First-principles data

When Ti<sub>3</sub>NbSi<sub>2</sub>Ge<sub>2</sub> (Pmmm) is calculated with LDA (VWN), the computed E<sub>gap</sub> is 0.00 eV. We ran PET-OMat-S (machine-learned potential) on SnGeSi<sub>12</sub> (R3m) and found that its ΔH<sub>f</sub> is 0.06 eV atom⁻¹. We ran DFT (PBE) on Mn4Fe8GeSi3 (R3m) and found that its largest on-site spin moment is 2.550 Bohr magnetons. When hcp Hf (P63/mmc) is calculated with PET-OMat-S (machine-learned potential), the bulk modulus B is 106 GPa. Measurements on Hf (P63/mmc) find a bulk modulus of 112.9 GPa (hcp (alpha), high-pressure XRD). When Li2AgBi (Fm-3m) is calculated with DFT (PBE), the crystal density is 7.228 g cm⁻³, the average nearest-neighbor distance is 2.911 Å, the lattice parameter a is 6.723 Å and the ⟨d<sub>NN</sub>⟩ (Bi site, 8-fold coordination) is 2.911 Å. When intermetallic FeBi (Cmcm) is calculated with DFT (PBEsol) (remark: not the ground state), the atomic volume is 20.1 Å³ per atom. We ran SevenNet-0 (machine-learned potential) on intermetallic BaPt<sub>5</sub> (P6/mmm) ((0001) biaxial strain, ε = +0.75%) and found that its strain energy E<sub>s</sub> is 1.157 meV atom⁻¹ and its average in-plane stress (σ<sub>xx</sub> + σ<sub>yy</sub>)/2 (tensile > 0) is 1.211 GPa. We ran DFT (PBEsol) on intermetallic LiHfZr<sub>2</sub> (Pmm2) (+1.5% uniaxial strain parallel to [001]) and found that its atomic volume is 21.0 Å³ per atom. When Hf<sub>3</sub>SnO<sub>8</sub> (hafnium tin oxide) (P-43m) is calculated with DFT (r2SCAN), the crystal density is 9.795 g cm⁻³, the average nearest-neighbor distance is 2.057 Å, the lattice parameter a is 5.099 Å and the ⟨d<sub>NN</sub>⟩ (Sn site, 4-fold coordination) is 1.971 Å. When Cr<sub>3</sub>AlN (chromium aluminum nitride) (Pm-3m) (constrained to the Cr<sub>3</sub>GaN lattice) is calculated with DFT (PBE), the DOS within ~0.2 eV of E<sub>F</sub> is 1.104 states/eV per atom and the largest on-site spin moment is 0.000 Bohr magnetons. When ordered In<sub>0.8</sub>Al<sub>0.2</sub>P (R3m) is calculated with GFN1-xTB (tight binding), the single-crystal elastic constant C44 is 23.86 GPa, the isotropic Poisson ratio (VRH) is 0.326, the Vickers hardness (empirical model) is 4.024 GPa, the longitudinal sound speed in the polycrystalline material is 4.961 km s⁻¹, the polycrystalline shear wave velocity is 2.523 km s⁻¹ and the θ<sub>D</sub> from the mean sound velocity is 286.2 K. When Pb<sub>2</sub>ZrSnO<sub>6</sub> (lead zirconium tin oxide) (Cm) ((001) biaxial strain, ε = +1.2%) is calculated with LAK, the computed E<sub>gap</sub> is 3.22 eV. When YNbAs2Cl2 (P-6m2) is calculated with optB88-vdW, the DOS within ~0.2 eV of E<sub>F</sub> is 0.752 states/eV per atom. When Hf<sub>3</sub>ZrNb<sub>2</sub>N<sub>6</sub> (hafnium zirconium niobium nitride) (P3m1) ((0001) biaxial strain, ε = -3%) is calculated with DFT (PBE), the lattice parameter a is 3.100 Å, the c is 16.04 Å, the crystal density is 11.15 g cm⁻³, the average nearest-neighbor distance is 2.220 Å, the distance from hafnium to the closest atom in its first coordination shell is 2.209 Å and the distance from hafnium to the furthest atom in its first coordination sphere is 2.250 Å. We ran DFT (PBE) on Zr2WC3 (I4/mmm) and found that its atomic volume is 12.0 Å³ per atom. We ran Stillinger-Weber (force field) on Hg<sub>3</sub>S<sub>2</sub>Se (P3m1) and found that its Voigt–Reuss–Hill shear modulus is 22.19 GPa, its VRH Young's modulus is 59.51 GPa, its single-crystal elastic constant C11 is 95.05 GPa, its single-crystal elastic constant C12 is 48.00 GPa, its single-crystal elastic constant C13 is 44.27 GPa and its single-crystal elastic constant C33 is 97.94 GPa.